compound; space group; case; measured; functional; remark; result
monoclinic Mg₂LaPt₂; P2/m, monoclinic; In incorporated on the Mg sublattice (In_{Mg}), 1/12 substitution; -; HSE06; doubtful: it includes the strain energy of another functional's geometry; ΔE_sub 0.09 eV
cubic Fe₅Al₈; I4̄3m, cubic; Ni incorporated on the Al sublattice (Ni_{Al}) (11-fold site), 1/16 substitution; -; r²SCAN; -; "a 8.770 Å; mean distance between the dopant and its 11 nearest neighbours 2.577 Å; ΔV/V (per-atom volumes) -0.252 %"
hexagonal Ti₂Cr₂AlC₃; P6₃/mmc, hexagonal; -; -; HSE06; -; "DOS within ~0.4 eV of E_F 0.176 states/eV per atom; near-E_F spin polarization -3.86 %; largest atomic spin magnetic moment 2.361 μ_B"
(100)-oriented monoclinic TiPd₂Au₄ surface; C2/m, monoclinic; 4.5 Å slab; -; PBEsol; -; E_vac − E_F 5.07 eV
YCuO3; Pbcm; (010) surface, 6.1 Å film; -; PBEsol; -; electron affinity χ 4.99 eV
tetragonal Sc₅Bi₄Te; I4/m, tetragonal; neutral Bi vacancy (V_{Bi}), 30-atom supercell, referenced to the pure elements; -; r²SCAN; -; formation enthalpy 3.22 eV
HfMo2N3; P6322; (10-10) surface, 13.0 Å film; -; HSE06; doubtful: the differences between the cells may be largely numerical noise or rounding; E_vac − E_F 3.24 eV
NbMoSi2C4; P3m1; Al substituting for Mo, 1 in 4; -; PBEsol; -; ΔE_sub -1.10 eV
trigonal In₄Se₃S; P3̄m1, trigonal; -; -; r²SCAN+D3(BJ); -; "a 3.985 Å; c-axis lattice parameter 33.55 Å"
rhombohedral RbCrSe₂; R3m, rhombohedral; -; -; PBEsol; -; largest atomic spin magnetic moment 2.993 μ_B
β-HfMo2O8; C2/c; -; -; HSE06; -; theoretical band gap 4.40 eV
cubic FeCo₂Ge; Fm3̄m, cubic; -; -; PET-OMat-S (machine-learned potential); -; V/N 11.8 A^3/atom
L12 Fe3Ga; Pm-3m; -; Fe3Ga (Fm-3m): ordered moment = 2.5 μB (for Fe); HSE06; -; "DOS within ~0.4 eV of E_F 0.383 states/eV per atom; near-E_F spin polarization -43.13 %; largest atomic spin magnetic moment 2.827 μ_B"
Al2TaNbO8; Cm; neutral He interstitial, 36-atom cell; -; HSE06; -; "theoretical widest band gap in the vicinity of the Fermi level 5.323 eV; theoretical HOMO-LUMO energy gap ΔE_HL 5.323 eV"
monoclinic Na₂GeSe₃; P2₁/c, monoclinic; Br incorporated on the Se sublattice (Br_{Se}) (site 2 of 3), 1/24 substitution; undoped Na2GeSe3 (P21/c): band gap = 2.6 eV (absorption edge in optical transmission); HSE06; -; "theoretical widest band gap in the vicinity of the Fermi level 1.116 eV; theoretical HOMO-LUMO energy gap ΔE_HL 1.116 eV; total spin magnetic moment of the cell 1 μ_B; largest atomic spin magnetic moment 0.228 μ_B"
tetragonal Co₂PtPdSi₂; P4mm, tetragonal; -; -; PET-OMat-S (machine-learned potential); -; "Hill-averaged shear modulus G_H 64.43 GPa; Hill-averaged Young's modulus 173.9 GPa; C11 258.5 GPa; C12 130.5 GPa; C13 163.7 GPa; C33 322.2 GPa"
orthorhombic NbPt; Pmma, orthorhombic; -; -; r²SCAN+SOC; -; "DOS within ~0.2 eV of E_F 0.824 states/eV per atom; mean Fermi velocity ⟨v_F⟩ 4.049 10⁵ m/s"
monoclinic Ba₆Au₃Cu₉Zn₂As₁₀; C2, monoclinic; near configuration; -; HSE06; -; DOS within ~0.4 eV of E_F 0.232 states/eV per atom
monoclinic Ni₃CuSn₃; Cm, monoclinic; -; -; PBEsol; -; Debye temperature derived from elastic moduli 278.9 K
(112̄0)-oriented trigonal Mg₂Ag₃In surface; P3̄m1, trigonal; 4.7 Å slab; -; PBEsol; -; E_vac − E_F 4.01 eV
Li3AlGa2O6; Cm; (010) surface, 4.6 Å film; -; GW (G₀W₀@r²SCAN); -; theoretical smallest valence-to-conduction band gap at the same k-point 5.797 eV
SrZrPt2; P4/mmm; -; -; rMS-RPBEl; -; theoretical band gap 0.00 eV
CsRbAu2O2; Immm; -; -; HSE06; -; bulk modulus 25 GPa
rhombohedral elemental manganese; R3̄m, rhombohedral; -; -; PBEsol; -; "DOS within ~0.2 eV of E_F 1.378 states/eV per atom; mean Fermi velocity ⟨v_F⟩ 2.954 10⁵ m/s"
BaGa₂Al₄; -; (110) surface slab, roughly 9 angstroms thick, using the ordered phase's crystallographic axes, outermost gallium atoms replaced by germanium; -; r²SCAN; -; theoretical band gap 0.00 eV
tetragonal LaInOSe₂; P4/nmm, tetragonal; -; -; HSE06; -; theoretical band gap 1.93 eV
monoclinic In₄GaAs₄Sb; Cm, monoclinic; neutral As vacancy (V_{As}) (site 2 of 4), 30-atom supercell; -; r²SCAN; -; "mean outward relaxation of the nearest neighbours around the defect -0.192 Å; maximum change in position of a host atom 0.753 Å"
La3SeO3; R-3; -; -; HSE06; -; formation energy -3.22 eV/atom
(010)-oriented orthorhombic rubidium trichlorostannate surface; Amm2, orthorhombic; 11.4 Å slab; -; PBEsol+D3; doubtful: the cells may differ in a second way, such as a distortion that only some of them made, so their differences needn't come from the stated change; ionization potential (IP) 5.51 eV
Mg4Rh3Cu; I4/mmm; (100) surface, 6.6 Å film; -; HSE06; -; DOS within ~0.2 eV of E_F 0.337 states/eV per atom
Ta2CrS5Se; Cm; sheet, 1 layer; -; PET-OMat-S (machine-learned potential); doubtful: it includes the strain energy of another functional's geometry; formation energy -0.89 eV/atom
rhombohedral La₂Pd₆B; R3̄m, rhombohedral; -; -; optPBE-vdW; -; DOS within ~0.2 eV of E_F 0.306 states/eV per atom